[GGA-PBE] Al3InP2As2 in #1: V/N = 23.4 Å^3/atom
[PBEsol+D3(BJ)] Sn2S3Se in #11: V/N = 21.9 Å^3/atom
[GGA-PBE] MgSnSSe in Cm: V/N = 23.1 Å^3/atom
[Stillinger-Weber (force field)] Zn4Te3Se in P-43m: V/N = 26.9 Å^3/atom
[GGA-PBEsol] Ti2IrCo2Al in Amm2: V/N = 13.1 Å^3/atom
[PBE+D3(BJ)] In4S3Te3 in #8: V/N = 26.9 Å^3/atom
[SevenNet-l3i5 (machine-learned potential)] YCo2Ni2B in #21: V/N = 12.4 Å^3/atom
[PET-OMAD-S (machine-learned potential)] Nb6AsP5 in Imm2: V/N = 15.8 Å^3/atom
[PET-OMat-S (machine-learned potential)] Cu6Zn in #12: V/N = 12.1 Å^3/atom
[PBE+D3(BJ)] HfSnSe4 in #12: V/N = 25.1 Å^3/atom
[LDA] Bi2InSbS2Te4 in #6: V/N = 29.0 Å^3/atom
[r²SCAN] Cu2S in P43212: V/N = 14.6 Å^3/atom [observed: volume = 15.02 Å³/atom (diffraction)]